Computed values

Compound & Space group & Case & Functional & Result & expt. \\
\hline
tetragonal LaVO$_4$ & I4$_1$/amd, #141 & +1.5% biaxial strain in the (001) plane & HSE & length of lattice vector a 7.572 Å; cell length c 6.470 Å; ρ 4.545 g/cm^3; nearest-neighbor distance averaged over all atoms 1.842 Å; shortest La–X distance (X in the first shell) 2.525 Å; distance from La to its farthest first-shell neighbor 2.525 Å & unstrained LaVO4 (I41/amd): a = 7.458, c = 6.542 Å (X-ray diffraction) \\
PbSrZr2O6 & P4/mmm & at 6 GPa & r²SCAN & length of lattice vector a 4.109 Å; cell length c 8.223 Å; ρ 6.856 g/cm^3; nearest-neighbor distance averaged over all atoms 2.221 Å; mean distance d$_{avg}$ of the 6 nearest atoms from the Zr site 2.055 Å & - \\
tetragonal intermetallic Mn$_2$Fe$_3$Co$_5$ & P4/mmm, #123 & - & GGA-PBEsol & length of lattice vector a 2.430 Å; cell length c 17.28 Å; ρ 9.308 g/cm^3; nearest-neighbor distance averaged over all atoms 2.413 Å; shortest Co–X distance (X in the first shell) 2.399 Å; distance from Co to its farthest first-shell neighbor 2.471 Å & - \\
monoclinic Mg3 Se2 Sn3 Te4 & C2/m, #12 & +3% uniaxial strain along [001] & HSE & length of lattice vector a 18.50 Å; unit-cell edge length b 4.252 Å; cell length c 8.898 Å; ρ 5.372 g/cm^3; nearest-neighbor distance averaged over all atoms 2.886 Å; shortest Te–X distance (X in the first shell) 2.921 Å & - \\
monoclinic ruthenium tungsten molybdenum oxide RuWMoO$_8$ & Cm, #8 & - & GGA-PBEsol & length of lattice vector a 20.20 Å; unit-cell edge length b 3.825 Å; cell length c 3.750 Å; ρ 5.831 g/cm^3; nearest-neighbor distance averaged over all atoms 1.851 Å; β (conventional cell) 90.04 deg & - \\
orthorhombic C1 Ge1 Si5 Sn1 & P222, #16 & +3% uniaxial strain along [001] & r²SCAN & length of lattice vector a 5.225 Å; unit-cell edge length b 5.311 Å; cell length c 5.545 Å; ρ 3.710 g/cm^3; nearest-neighbor distance averaged over all atoms 2.185 Å; shortest Si–X distance (X in the first shell) 2.035 Å & - \\
orthorhombic Cl8 O1 P1 Sb1 & Pnma, #62 & at 1 GPa & r²SCAN+D3(BJ) & length of lattice vector a 15.89 Å; unit-cell edge length b 7.806 Å; cell length c 8.639 Å; ρ 2.803 g/cm^3; nearest-neighbor distance averaged over all atoms 2.071 Å; shortest Sb–X distance (X in the first shell) 2.152 Å & Cl8 O1 P1 Sb1 (Pnma): a = 16.42, b = 8.06, c = 8.93 Å (diffraction, on the paper's own axes) \\
orthorhombic iron nickel boride FeNi$_2$B & Pnma, #62 & +1.5% biaxial strain in the (001) plane & GGA-PBEsol & length of lattice vector a 5.308 Å; unit-cell edge length b 6.671 Å; cell length c 4.264 Å; ρ 8.096 g/cm^3; nearest-neighbor distance averaged over all atoms 2.031 Å; shortest Ni–X distance (X in the first shell) 2.019 Å & - \\
rhombohedral Al1 B1 In2 N4 & R3m, #160 & - & HSE & length of lattice vector a 3.200 Å; cell length c 31.73 Å; ρ 5.725 g/cm^3; nearest-neighbor distance averaged over all atoms 1.823 Å & - \\
orthorhombic plutonium germanide PuGe & Pnma, #62 & - & GGA-PBEsol & length of lattice vector a 8.452 Å; unit-cell edge length b 3.981 Å; cell length c 5.249 Å; ρ 11.91 g/cm^3; nearest-neighbor distance averaged over all atoms 2.782 Å; shortest Pu–X distance (X in the first shell) 2.941 Å & - \\
rhombohedral intermetallic Nb$_6$Pd$_7$ & R$\bar{3}$m, #166 & - & r²SCAN & length of lattice vector a 5.189 Å; cell length c 27.38 Å; ρ 10.16 g/cm^3; nearest-neighbor distance averaged over all atoms 2.660 Å & - \\
tetragonal Ag5 Cl4 F1 & I4/mmm, #139 & -1.2% biaxial strain in the (001) plane & r²SCAN & length of lattice vector a 8.889 Å; cell length c 5.328 Å; ρ 5.522 g/cm^3; nearest-neighbor distance averaged over all atoms 2.512 Å; shortest F–X distance (X in the first shell) 2.407 Å; distance from F to its farthest first-shell neighbor 2.664 Å & - \\
orthorhombic intermetallic Pt$_5$Ag$_3$ & Amm2, #38 & -1% biaxial strain in the (001) plane & r²SCAN & length of lattice vector a 2.747 Å; unit-cell edge length b 15.98 Å; cell length c 5.740 Å; ρ 17.12 g/cm^3; nearest-neighbor distance averaged over all atoms 2.742 Å; shortest Ag–X distance (X in the first shell) 2.747 Å & - \\
orthorhombic titanium niobium vanadium silicide Ti$_2$NbVSi$_4$ & Pmmm, #47 & -1.5% biaxial strain in the (010) plane & r²SCAN & length of lattice vector a 3.464 Å; unit-cell edge length b 4.448 Å; cell length c 7.353 Å; ρ 5.158 g/cm^3; nearest-neighbor distance averaged over all atoms 2.505 Å; shortest Si–X distance (X in the first shell) 2.481 Å & - \\
C6H3Cl3 & C2/c & at 2 GPa & HSE06+D3 & length of lattice vector a 9.174 Å; unit-cell edge length b 10.93 Å; cell length c 6.740 Å; ρ 1.925 g/cm^3; nearest-neighbor distance averaged over all atoms 1.312 Å; shortest H–X distance (X in the first shell) 1.080 Å & - \\
rhombohedral intermetallic PdAuSn$_6$ & R$\bar{3}$, #148 & - & r²SCAN & length of lattice vector a 6.619 Å; cell length c 15.71 Å; ρ 8.488 g/cm^3; nearest-neighbor distance averaged over all atoms 2.699 Å & - \\